According to HSE06, Mo3InSe3 in P63/m, hexagonal has a calculated band gap of 0.00 eV. Measurements on Mo3InSe3 (P63/m) find a band gap of 0 eV (a metal, no gap).
At the r2SCAN+rVV10 level, the (111) surface of MgRu2Sb in Fm-3m shows a surface energy of 2.24 J/m2.
At the G0W0 with the Bethe-Salpeter equation (from r2SCAN) level, Zn2Ti3O8 in P4332 shows a calculated G0W0+BSE optical gap of 4.30 eV, a lowest direct excitonic transition energy from G₀W₀ and the Bethe–Salpeter equation of 4.34 eV and a calculated binding energy of the exciton associated with the optical gap of 0.41 eV.
At the r2SCAN+rVV10 level, face-centered cubic Pt (331) shows an electron work function of 5.48 eV. In the lab, the (331) surface of Pt (Fm-3m) shows a work function of 5.12 eV ((331) face).
At the r2SCAN level, PdNi4 in Immm, orthorhombic shows a calculated band gap of 0.00 eV.
At the r2SCAN level, RuAsTe (100) in P21/c, monoclinic shows a surface energy of 0.87 J/m2.
According to spin-polarised G0W0@r2SCAN (with r2SCAN+U's spin-orbit coupling added), NiZnGe2O6 in C2/c, monoclinic (start: r²SCAN) has a QP gap Eg (G0W0/r2SCAN, with spin-orbit interaction) of 3.56 eV, a splitting between majority- and minority-spin CBMs in r²SCAN-based G0W0 with spin-orbit interaction of 0.00 eV and a position of the lowest empty d state relative to the CBM from r²SCAN-based G₀W₀ with spin-orbit coupling of 1.53 eV.
At the HSE06 with spin-orbit coupling level, CdCaSb2 in Pnma, orthorhombic shows a calculated band gap of 0.00 eV.
According to G0W0@r2SCAN (with r2SCAN's spin-orbit coupling added), Pb3TiO5 in P21 has a calculated Eg^dir (G0W0+SOC) of 4.07 eV and a calculated ΔEg (direct minus fundamental, SOC-corrected G0W0) of 0.19 eV.
According to r2SCAN, Ni2BaSi2 in Cmcm, orthorhombic has a heat of formation of -0.59 eV/atom.
According to G0W0@r2SCAN, α-GeS (start: r²SCAN) has a lowest direct r2SCAN+G0W0 bandgap of 1.87 eV and a difference between the direct and fundamental band gaps (G0W0 from r2SCAN) of 0.16 eV. As measured, it has a smallest direct gap of 1.7 eV (single crystal, 20 K, photoreflectance).
According to vdW-DF3-opt2, GaAsSe in Pnma, orthorhombic has a net magnetization of 0.00 μ_B/atom.
At the r2SCAN level, Zn3Ni (112) in I4/mmm, tetragonal shows an E_ads of OH (r2SCAN) of -0.33 eV, a chlorine adsorption energy calculated with the r²SCAN functional of -1.06 eV and a r²SCAN adsorption energy difference ΔE_Cl − ΔE_OH of -0.734 eV.
At the G0W0 with spin-orbit coupling level, Ag2ZnIn2S5 in C2221 shows a calculated band gap of 1.74 eV.
According to r2SCAN+rVV10, CuPr2BaO5 (001) in P4/mbm, tetragonal has a surface energy of 1.53 J/m2.
At the HSE06 level, BiGeTe3 in R-3 shows a HSE06 band gap of the free-standing monolayer of 1.63 eV.
At the r2SCAN level, Zn24Ca7SrO32 (001) in P1, triclinic shows a surface energy of 0.77 J/m2.
At the r2SCAN+rVV10 level, Ga9Ni2Mg3 (001) in Immm, orthorhombic (spin polarisation off) shows an electron work function of 4.05 eV.
According to r2SCAN+rVV10, In5Mg3 in I4/mmm, tetragonal has a bulk modulus B0 of 48 GPa.
According to r2SCAN+rVV10, AlGeP (11-22) in P3m1, trigonal has a surface energy of 1.21 J/m2.
According to r2SCAN, RhNiLa2 in Amm2, orthorhombic has a V/N of 23.3 Å^3/atom.
At the r2SCAN level, an interstitial Be atom (Be_i) in Sc3Ge2 in P4/mbm, tetragonal (remark: in a cell of 20 atoms) shows a binding energy of a single interstitial Be atom of -1.24 eV and a ΔV on adding one Be atom of 12.5 Å³.
According to GW (G0W0@r2SCAN), scheelite-type VScO4 in I41/a, tetragonal (start: r²SCAN) has a calculated band gap of 4.11 eV. Experimentally, VScO4 (I41/amd) has an optical gap of 3.49 eV (77 K, lowest band of the luminescence excitation spectrum).
At the r2SCAN+rVV10 level, MgSr2Sb2 in Cmc21, orthorhombic shows a net magnetization of 0.00 μ_B/atom.